At the DFT (r2SCAN) level, tetragonal Ba2TaTiO6 (P4/mmm, #123) shows a theoretical density of 7.466 g/cm³, an average nearest-neighbour interatomic distance of 2.173 angstrom, a lattice parameter along the a axis of 4.051 angstrom, a unit-cell parameter c of 8.127 angstrom and a Ti-site bond length averaged over the 6 nearest neighbours of 2.036 angstrom.
At the DFT-PBE level, tetragonal YOs2Si2 (I4/mmm, #139) shows a theoretical density of 10.34 g/cm³, an average nearest-neighbour interatomic distance of 2.560 angstrom, a lattice parameter along the a axis of 4.172 angstrom, a unit-cell parameter c of 9.698 angstrom and an Y-site bond length averaged over the 18 nearest neighbours of 3.245 angstrom. Experiment gives it a = 4.135 Å (diffraction).
At the DFT (LDA) level, orthorhombic In2TeS (Amm2, #38) shows a theoretical density of 6.065 g/cm³, an average nearest-neighbour interatomic distance of 2.728 angstrom, a lattice parameter along the a axis of 6.705 angstrom, a cell parameter along the b axis of 11.35 angstrom and a unit-cell parameter c of 11.21 angstrom.
According to DFT (r2SCAN), monoclinic PbHg5S3Se3 (Cm, #8) has a theoretical density of 7.362 g/cm³, an average nearest-neighbour interatomic distance of 2.610 angstrom, a lattice parameter along the a axis of 15.63 angstrom, a cell parameter along the b axis of 4.325 angstrom, a unit-cell parameter c of 10.51 angstrom and a β (conventional cell) of 101.6 deg.
According to DFT-PBEsol, cubic TaMn2Al (Fm-3m, #225) has a theoretical density of 10.13 g/cm³, an average nearest-neighbour interatomic distance of 2.567 angstrom, a lattice parameter along the a axis of 5.928 angstrom and a Ta-site bond length averaged over the 8 nearest neighbours of 2.567 angstrom.
According to rev-vdW-DF2, monoclinic CdSnGe2O4 (Cm, #8) has a theoretical density of 6.232 g/cm³, an average nearest-neighbour interatomic distance of 1.985 angstrom, a lattice parameter along the a axis of 4.895 angstrom, a cell parameter along the b axis of 4.581 angstrom, a unit-cell parameter c of 10.59 angstrom and a β (conventional cell) of 98.83 deg.
At the DFT-PBEsol level, CdHg4S5 (P3m1) shows a theoretical density of 7.029 g/cm³, an average nearest-neighbour interatomic distance of 2.543 angstrom, a lattice parameter along the a axis of 4.160 angstrom, a unit-cell parameter c of 33.89 angstrom and a Hg-site bond length averaged over the 4 nearest neighbours of 2.549 angstrom.
According to DFT-PBEsol, KNbO3 (R-3) has a theoretical density of 3.992 g/cm³, an average nearest-neighbour interatomic distance of 2.055 angstrom, a lattice parameter along the a axis of 5.436 angstrom, a unit-cell parameter c of 17.55 angstrom and a K-site bond length averaged over the 6 nearest neighbours of 2.702 angstrom. When KNbO3 (orthorhombic, Amm2) is measured, the density is 4.617 g/cm³.
According to DFT-PBE, Pt4GeSi (P-6m2) has a theoretical density of 15.66 g/cm³, an average nearest-neighbour interatomic distance of 2.550 angstrom, a lattice parameter along the a axis of 4.162 angstrom, a unit-cell parameter c of 6.230 angstrom and an average Pt-site bond length (first coordination sphere) of 2.812 angstrom.
At the r2SCAN+D3(BJ) level, trigonal Ti2SSe2Te (P3m1, #156) shows a theoretical density of 5.009 g/cm³, an average nearest-neighbour interatomic distance of 2.555 angstrom, a lattice parameter along the a axis of 3.500 angstrom, a unit-cell parameter c of 25.82 angstrom and a Ti-site bond length averaged over the 6 nearest neighbours of 2.590 angstrom.
According to DFT-PBE, monoclinic In2GaAs3 (Cm, #8) has a theoretical density of 5.263 g/cm³, an average nearest-neighbour interatomic distance of 2.568 angstrom, a lattice parameter along the a axis of 15.86 angstrom, a cell parameter along the b axis of 4.258 angstrom, a unit-cell parameter c of 10.18 angstrom and a β (conventional cell) of 105.7 deg.
According to rVV10, MoReSe4 (P-6m2) has a theoretical density of 7.765 g/cm³, an average nearest-neighbour interatomic distance of 2.565 angstrom, a lattice parameter along the a axis of 3.382 angstrom, a unit-cell parameter c of 12.91 angstrom and a Se-site bond length averaged over the 3 nearest neighbours of 2.565 angstrom.
According to DFT-PBEsol, cubic Ru3Si (Fm-3m, #225) has a theoretical density of 10.39 g/cm³, an average nearest-neighbour interatomic distance of 2.581 angstrom, a lattice parameter along the a axis of 5.961 angstrom and a Ru-site bond length averaged over the 8 nearest neighbours of 2.581 angstrom.
At the DFT (LDA) level, CO2 (Fm-3m) shows a theoretical density of 3.488 g/cm³, an average nearest-neighbour interatomic distance of 1.895 angstrom, a lattice parameter along the a axis of 4.376 angstrom and a shortest interatomic distance involving C of 1.895 angstrom. When CO2 (cubic, Pa-3) is measured, the density is 1.56 g/cm³ (194 K).
At the DFT (LDA) level, SnO2 (Fd-3m) shows a theoretical density of 2.950 g/cm³, an average nearest-neighbour interatomic distance of 1.903 angstrom, a lattice parameter along the a axis of 8.788 angstrom and a Sn-site bond length averaged over the 4 nearest neighbours of 1.903 angstrom. Measurements on SnO2 (tetragonal, P42/mnm) find a density of 6.9 g/cm³.
At the DFT-PBEsol level, hexagonal Li2ZrMoO4 (P-6m2, #187) shows a theoretical density of 5.609 g/cm³, an average nearest-neighbour interatomic distance of 2.065 angstrom, a lattice parameter along the a axis of 2.936 angstrom, a unit-cell parameter c of 10.51 angstrom and a Zr-site bond length averaged over the 6 nearest neighbours of 2.199 angstrom.
According to DFT (LDA), CdSc2S4 (P1) has a theoretical density of 3.215 g/cm³, an average nearest-neighbour interatomic distance of 2.405 angstrom, a lattice parameter along the a axis of 6.736 angstrom, a cell parameter along the b axis of 6.874 angstrom and a unit-cell parameter c of 7.834 angstrom.
At the DFT (LDA) level, tetragonal La2AlRuO6 (P4/mmm, #123) shows a theoretical density of 7.464 g/cm³, an average nearest-neighbour interatomic distance of 2.042 angstrom, a lattice parameter along the a axis of 3.824 angstrom, a unit-cell parameter c of 7.634 angstrom and an Al-site bond length averaged over the 6 nearest neighbours of 1.884 angstrom.
At the DFT-PBE level, InSc2N3 (Immm) shows a theoretical density of 5.667 g/cm³, an average nearest-neighbour interatomic distance of 2.248 angstrom, a lattice parameter along the a axis of 3.253 angstrom, a cell parameter along the b axis of 4.588 angstrom, a unit-cell parameter c of 9.687 angstrom and an In-site bond length averaged over the 6 nearest neighbours of 2.336 angstrom.
At the DFT-PBE level, tetragonal BaAu2Se2 (I4/mmm, #139) shows a theoretical density of 9.104 g/cm³, an average nearest-neighbour interatomic distance of 2.942 angstrom, a lattice parameter along the a axis of 4.254 angstrom, a unit-cell parameter c of 13.89 angstrom and an Au-site bond length averaged over the 4 nearest neighbours of 2.824 angstrom.
At the DFT-PBEsol level, Al4NPSb2 (R3m) shows a theoretical density of 3.799 g/cm³, an average nearest-neighbour interatomic distance of 2.307 angstrom, a lattice parameter along the a axis of 3.897 angstrom, a unit-cell parameter c of 39.52 angstrom and an average Al-site bond length (first coordination sphere) of 2.398 angstrom.
At the DFT-PBE level, Hf2NbTiO8 (P-42m) shows a theoretical density of 7.975 g/cm³, an average nearest-neighbour interatomic distance of 1.973 angstrom, a lattice parameter along the a axis of 5.096 angstrom, a unit-cell parameter c of 5.017 angstrom and a Nb-site bond length averaged over the 8 nearest neighbours of 2.225 angstrom.
According to r2SCAN+rVV10, orthorhombic Sr2BiTaO6 (Pmm2, #25) has a theoretical density of 6.636 g/cm³, an average nearest-neighbour interatomic distance of 2.095 angstrom, a lattice parameter along the a axis of 3.972 angstrom, a cell parameter along the b axis of 7.722 angstrom, a unit-cell parameter c of 5.394 angstrom and a Sr-site bond length averaged over the 6 nearest neighbours of 2.686 angstrom.
According to DFT-PBEsol, monoclinic Au3In2Ag (C2/m, #12) has a theoretical density of 13.53 g/cm³, an average nearest-neighbour interatomic distance of 2.760 angstrom, a lattice parameter along the a axis of 9.479 angstrom, a cell parameter along the b axis of 5.104 angstrom, a unit-cell parameter c of 5.644 angstrom and a β (conventional cell) of 123.4 deg.
According to DFT-PBE, colquiriite-type LiCaVF6 (P-31c) has a theoretical density of 3.031 g/cm³, an average nearest-neighbour interatomic distance of 2.006 angstrom, a lattice parameter along the a axis of 5.197 angstrom, a unit-cell parameter c of 9.930 angstrom and a V-site bond length averaged over the 6 nearest neighbours of 1.956 angstrom. In experiments on it, a = 5.131, c = 9.78 Å (LiCaAlF6 type).
According to DFT-PBEsol, monoclinic SnGeSe2 (Cm, #8) has a theoretical density of 6.053 g/cm³, an average nearest-neighbour interatomic distance of 2.757 angstrom, a lattice parameter along the a axis of 7.077 angstrom, a cell parameter along the b axis of 4.060 angstrom, a unit-cell parameter c of 7.070 angstrom and a β (conventional cell) of 109.4 deg.
According to DFT-PBEsol, monoclinic Ge2HfN4 (P21/m, #11) has a theoretical density of 6.626 g/cm³, an average nearest-neighbour interatomic distance of 1.875 angstrom, a lattice parameter along the a axis of 8.035 angstrom, a cell parameter along the b axis of 3.183 angstrom, a unit-cell parameter c of 8.216 angstrom and a β (conventional cell) of 115.1 deg.
According to rev-vdW-DF2, rhombohedral Ge3Ga2Se6 (R3m, #160) has a theoretical density of 5.522 g/cm³, an average nearest-neighbour interatomic distance of 2.600 angstrom, a lattice parameter along the a axis of 3.807 angstrom, a unit-cell parameter c of 59.75 angstrom and an average Se-site bond length (first coordination sphere) of 2.637 angstrom.
According to DFT-PBEsol, cubic Mg2Sb (Fm-3m, #225) has a theoretical density of 3.517 g/cm³, an average nearest-neighbour interatomic distance of 2.967 angstrom, a lattice parameter along the a axis of 6.853 angstrom and a Sb-site bond length averaged over the 8 nearest neighbours of 2.967 angstrom.
According to DFT-PBEsol, hexagonal PdZn3 (P-6m2, #187) has a theoretical density of 8.872 g/cm³, an average nearest-neighbour interatomic distance of 2.623 angstrom, a lattice parameter along the a axis of 2.795 angstrom, a unit-cell parameter c of 8.373 angstrom and a Zn-site bond length averaged over the 12 nearest neighbours of 2.725 angstrom.
At the PBE+D3(BJ) level, SnPtS2Se2 (C2/m) shows a theoretical density of 6.982 g/cm³, an average nearest-neighbour interatomic distance of 2.470 angstrom, a lattice parameter along the a axis of 12.24 angstrom, a cell parameter along the b axis of 3.732 angstrom, a unit-cell parameter c of 6.417 angstrom and a β (conventional cell) of 119.6 deg.
At the DFT (r2SCAN) level, hexagonal ZrScInC (P-6m2, #187) shows a theoretical density of 5.908 g/cm³, an average nearest-neighbour interatomic distance of 2.519 angstrom, a lattice parameter along the a axis of 3.362 angstrom, a unit-cell parameter c of 15.11 angstrom and a Sc-site bond length averaged over the 3 nearest neighbours of 2.337 angstrom.